Calculated properties

crystal; symmetry; system; measured; functional; remark; result
hexagonal WC; P-6m2; -; volume 10.38 Å³/atom (diffraction); PBE0; -; average volume per atom 10.3 Å³/atom
zinc-blende InP; F-43m; on the r2SCAN+rVV10 structure; refractive index 3.45 (at the band-gap energy); r2SCAN with spin-orbit coupling; by independent particles and with the shift to HSE06's gap, at long wavelengths; "index of refraction (n) 3.01; birefringence 0.000"
sillenite Bi12SiO20; -; -; a = 10.104 Å; B3LYP; -; a 10.346 angstrom
half-Heusler NiTiSb; -; -; -; rVV10; -; Ti spin moment 0.00 μ_B
cubic CaF2; Fm-3m; -; volume 13.59 Å³/atom (diffraction); revPBE; -; average volume per atom 14.5 Å³/atom
BaDy2CuO5; Pnma; -; a = 12.206, b = 5.673, c = 7.136 Å (diffraction, on the paper's own axes); revPBE+D3; -; "a 12.156 angstrom; b lattice parameter 5.663 angstrom; cell length c 7.144 angstrom"
orthorhombic Mn3B4; Immm; -; a = 2.96, b = 3.032, c = 12.86 Å (diffraction, on the paper's own axes); PBE; -; "a 2.951 angstrom; b lattice parameter 2.980 angstrom; cell length c 12.653 angstrom"
Ti2AlN; P63/mmc; -; a = 2.989, c = 13.615 Å (powder, XRD); MS2; -; "a 2.976 angstrom; cell length c 13.573 angstrom"
rock-salt PbTe; Fm-3m; -; a = 6.454 Å (300 K); B3LYP; -; a 6.667 angstrom
A15 V3Si; Pm-3n; -; formation enthalpy -0.39 eV/atom (298 K); HSE06; -; formation energy -0.54 eV/atom
L12 Al3Sc; -; -; bulk modulus 91.5 GPa (L12 ordered cubic, 298 K); r2SCAN+D4; -; bulk modulus K 96 GPa
T′-Nd2CuO4; I4/mmm; -; ordered moment 0.46 μB (for Cu, neutron scattering); PBE; 4f moments left out; Cu spin moment 0.00 μ_B
gamma′-Ni3Al; Pm-3m; -; a = 3.56 Å; optB86b-vdW; -; a 3.542 angstrom
orthorhombic KV2O13I3; Ima2; -; -; rVV10; -; formation energy -1.33 eV/atom
cubic DyAs; Fm-3m; -; -; HSE06; 4f levels left out; calculated bandgap 0.00 eV
monoclinic WO2; P2_1/c; -; formation enthalpy -570.66 kJ/mol, or -1.9715 eV/atom (298 K); HSEsol; -; formation energy -1.98 eV/atom
cubic CaB6; Pm-3m; -; a = 4.145 Å (cubic); r2SCAN; -; a 4.137 angstrom
CaTi2O4-type Cr2MgO4; -; -; -; PBEsol; -; "single-crystal elastic constant C33 382 GPa; single-crystal elastic constant C44 120 GPa; single-crystal elastic constant C66 128 GPa"
CsDyZnTe3; Cmcm; on the r2SCAN+rVV10 structure; band gap 2.12 eV (orthorhombic, approximate); G0W0 from HSE06; 4f levels left out; calculated bandgap 2.82 eV
brucite (MgO2H2); -; -; C33 46.3 GPa (brucite, trigonal, single crystal, 300 K, Brillouin scattering), C44 21.7 GPa (brucite, trigonal, single crystal, 300 K, Brillouin scattering); optB88-vdW; -; "single-crystal elastic constant C33 64.2 GPa; single-crystal elastic constant C44 26.2 GPa; single-crystal elastic constant C66 57.5 GPa"
orthorhombic MnGdO3; Pnma; -; a = 5.866, b = 7.431, c = 5.318 Å (diffraction, on the paper's own axes); AM05; -; "a 5.624 angstrom; b lattice parameter 7.546 angstrom; cell length c 5.276 angstrom"
half-Heusler SnPtHf; -; -; -; MACE-MPA-0 (a learned potential that was trained on PBE), at its own relaxed structure and not DFT's; -; formation energy -0.99 eV/atom
tetragonal Hg6Cs2S7; P4_2nm; -; -; HSE06; -; formation energy -0.52 eV/atom
cubic Sc2O3; -; -; refractive index 1.99; PBE; of the electrons alone, at long wavelengths; "index of refraction (n) 2.14; birefringence 0.000"